Simulation summary

Calculations on Ga3AlBP5 (R3m) with PET-MAD-S 1.6+D3(BJ) (machine-learned potential) yield a V/N of 18.3 Å^3/atom.
With r2SCAN+rVV10, we obtain for LaCr2Si2C (P4/mmm) (-1% uniaxial strain along [001]) a V/N of 14.3 Å^3/atom.
With DFT-r2SCAN, we obtain for ZrAgSi (zirconium silver silicide) (P-6m2) a V/N of 17.5 Å^3/atom.
Calculations on NiCu3 (P4/mmm) with r2SCAN+rVV10 yield a V/N of 11.0 Å^3/atom.
Measurements on Sc3In (P63/mmc) find a volume of 23.13 Å³/atom (diffraction). Calculations on hexagonal Sc3In with PET-OMat-S (machine-learned potential) yield a V/N of 23.3 Å^3/atom.
In the lab, Zn2GeO4 (R-3) shows a volume of 13.41 Å³/atom (diffraction). Calculations on cubic spinel zinc germanate (Fd-3m) with rigid-ion Morse (force field) yield a V/N of 10.0 Å^3/atom.
With SCAN, we obtain for the Zr-Nb-Al compound ZrNbAl4 (F-43m) a V/N of 16.6 Å^3/atom.
With TM, we obtain for the Mn-Pd-Pb compound MnPd2Pb (Fm-3m) (+1.2% biaxial strain in the (001) plane) a V/N of 16.8 Å^3/atom.
With DFT-r2SCAN, we obtain for the Mg-Al-In compound MgAlIn2 (I-4m2) (-1.5% biaxial strain in the (001) plane) a V/N of 21.7 Å^3/atom.
Calculations on In2GeF4 (I4/mmm) with r2SCAN+rVV10 yield a V/N of 16.6 Å^3/atom.
With optB88-vdW, we obtain for PdSe2Br6 (P-1) a V/N of 28.5 Å^3/atom.
Calculations on Al6Si5 (aluminum silicide) (R-3c) with DFT-HSE06 yield a V/N of 19.1 Å^3/atom.
With Stillinger-Weber (force field), we obtain for ordered ZnSe0.75Te0.25 (I-42m) a V/N of 24.3 Å^3/atom.
Calculations on Mg2LaSc3Zr2O2 (Fmmm) with DFT-r2SCAN yield a V/N of 19.2 Å^3/atom.
Calculations on barium orthogermanate (Ba2GeO4) (I4/mmm) (+2% uniaxial strain along [001]) with rigid-ion Morse (force field) yield a V/N of 14.7 Å^3/atom.
With DFT-r2SCAN, we obtain for W2Nb2CN3 (Amm2) a V/N of 10.6 Å^3/atom.
Calculations on InBNP (P3m1) with DFT-r2SCAN yield a V/N of 13.9 Å^3/atom.
Calculations on Ca3SnS4 (P4/mmm) with PET-OMat-S (machine-learned potential) yield a V/N of 23.9 Å^3/atom.
With optB88-vdW, we obtain for HfNbGe2 (R-3m) a V/N of 19.2 Å^3/atom.
Calculations on ZrRuN (zirconium ruthenium nitride) (P4/nmm) with MACE-MPA-0 (machine-learned potential) yield a V/N of 13.1 Å^3/atom.
Measurements on Cu2Se (F-43m) find a volume of 16.60 Å³/atom (diffraction). With PET-OMat-S (machine-learned potential), we obtain for copper(I) selenide (Cu2Se) (P43212) a V/N of 16.6 Å^3/atom.
Calculations on GaBrI2 (C2/m) (at 1.5 GPa) with DFT (LDA) yield a V/N of 33.2 Å^3/atom.
Measurements on Cu2O (Pn-3m) find a volume of 12.97 Å³/atom (diffraction). With LDA+U, we obtain for cuprite (cuprous oxide) a V/N of 11.9 Å^3/atom.
With MS-B86bl, we obtain for the Zr-Ag-Ga compound ZrAgGa (Amm2) a V/N of 18.2 Å^3/atom.